Calculated properties

Experiment gives CaGa2O4 (P21/c) a volume of 13.29 Å³/atom (diffraction). r2SCAN meta-GGA gives calcium-ferrite-type CaGa₂O₄ (Pnma) a cell volume per atom of 10.3 Å3/atom.
RPBE predicts that the (10-10) surface of TaMn2 (P63/mmc) (slab: large) has an adsorption energy of CH₃ calculated with the RPBE functional of 0.01 eV.